DFT results

PBE0@PBE run on fluorite calcium difluoride, pressure: 20 GPa finished: calculated smallest direct gap = 11.63 eV [observed: CaF2 (fluorite, Fm-3m) at ambient pressure: smallest direct gap 11.7 eV (single crystal, Γ15-Γ1 interband transition, above exciton peak, reflection spectra)]
HSE06 run on NaCl-type lithium bromide, pressure: 5 GPa finished: calculated smallest direct gap = 7.009 eV [observed: LiBr (Fm-3m) at ambient pressure: band gap 7.9 eV]
RPBE+D3 run on In2GaN3 (space group P-3m1, #164) finished: calculated smallest direct gap = 0.468 eV
GW (G₀W₀@PBE) run on boron nitride (space group P-6m2, #187), biaxial ε_∥ = +1.5%, (0001) plane finished: calculated smallest direct gap = 5.937 eV [observed: BN (hexagonal (layered), P63/mmc): smallest direct gap 6.42 eV (film, 300 K, photocurrent excitation spectroscopy)]
PBE0 run on AlBNAs (space group R3m, #160), biaxial ε_∥ = +2.4%, (10-10) plane finished: calculated smallest direct gap = 1.745 eV
HSE06@PBE run on ZnAl2O4 spinel (space group Fd-3m), +1.6% uniaxial strain along [001] finished: calculated smallest direct gap = 5.907 eV
PBE0@PBE run on tetragonal SrC2 (space group I4/mmm), +2% uniaxial strain along [110], other dimensions held finished: calculated smallest direct gap = 4.526 eV
optB88-vdW run on potassium tetrafluoroaurate(III) (space group I4/mcm, #140), at the lattice parameters of KBrF4 finished: calculated smallest direct gap = 2.284 eV
PBE+D3 run on zinc-blende GaP (space group F-43m) finished: calculated smallest direct gap = 1.844 eV [observed: smallest direct gap 2.77 eV (E0 transition)]
r²SCANh run on ordered ZnS0.5Se0.5 (space group P-4m2, #115), biaxial ε_∥ = -2%, (001) plane finished: calculated smallest direct gap = 2.898 eV
r²SCAN run on PtS (space group P42/mmc), -3% biaxial strain in the (001) plane finished: calculated smallest direct gap = 0.580 eV [observed: unstrained PtS (P42/mmc): optical gap 0.8 eV (298 K)]
GGA-PBEsol run on LiBaF3 (space group Pm-3m), +3% uniaxial strain along [001], other dimensions held finished: calculated smallest direct gap = 6.410 eV [observed: unstrained LiBaF3 (Pm-3m): band gap 9.8 eV]
GGA-PBEsol run on trilithium antimonide (space group Fm-3m, #225), +1% strain applied along the [111] axis finished: calculated smallest direct gap = 2.300 eV [observed: Li3Sb (Fm-3m): smallest direct gap 3.1 eV (film, optical)]
HSE06 run on wurtzite AlN (space group P63mc), at 4 GPa finished: calculated smallest direct gap = 5.739 eV [observed: AlN (wurtzite, P63mc) at ambient pressure: band gap 6.02 eV (298 K)]
HSE06@PBE run on wurtzite zinc monoxide (space group P63mc, #186), +3.6% (0001) biaxial strain, out-of-plane dimension fixed finished: calculated smallest direct gap = 2.436 eV [observed: unstrained ZnO (adamantine, P63mc): band gap 3.3 eV (300 K)]
GW (G₀W₀@PBEsol) run on cubic dirubidium selenide, pressure: 1 GPa finished: calculated smallest direct gap = 3.901 eV
GGA-PBE run on zinc-blende ZnS (space group F-43m) finished: calculated smallest direct gap = 2.009 eV [observed: band gap 3.68 eV (zincblende, 300 K)]
HSE06@PBE run on cubic BaF2 (space group Fm-3m), at 2 GPa finished: calculated smallest direct gap = 9.227 eV [observed: BaF2 (fluorite, Fm-3m) at ambient pressure: smallest direct gap 11.0 eV (single crystal, Γ15-Γ1 interband transition, above exciton peak, reflection spectra)]
HSE06@PBE run on zinc-blende AlAs (space group F-43m), at 8 GPa finished: calculated smallest direct gap = 3.630 eV [observed: AlAs (zincblende, F-43m) at ambient pressure: smallest direct gap 3.03 eV (300 K, excitonic gap, high impurity content, photoluminescence)]
HSE06@PBE run on strontium difluoride (space group Fm-3m, #225), at the lattice parameters of BaF2 finished: calculated smallest direct gap = 8.255 eV
LDA run on CaHgZnTe3 (space group P3m1) finished: calculated smallest direct gap = 0.393 eV
HSE06@PBE run on CuAu-ordered In0.5Ga0.5P (space group P-4m2, #115), +3% (001) biaxial strain, out-of-plane dimension fixed finished: calculated smallest direct gap = 1.387 eV [observed: unstrained In0.5Ga0.5P (alloy, F-43m): band gap 1.98 eV]
HSE06@PBE run on ordered Mg0.5Cd0.5S (space group P3m1, #156), at the lattice parameters of MgCdSe2 finished: calculated smallest direct gap = 2.406 eV
PBE0@PBE run on LaSF (space group P4/nmm), +1.5% biaxial strain in the (001) plane finished: calculated smallest direct gap = 3.304 eV [observed: unstrained LaSF (P4/nmm): band gap 2.71 eV (powder, diffuse reflectance)]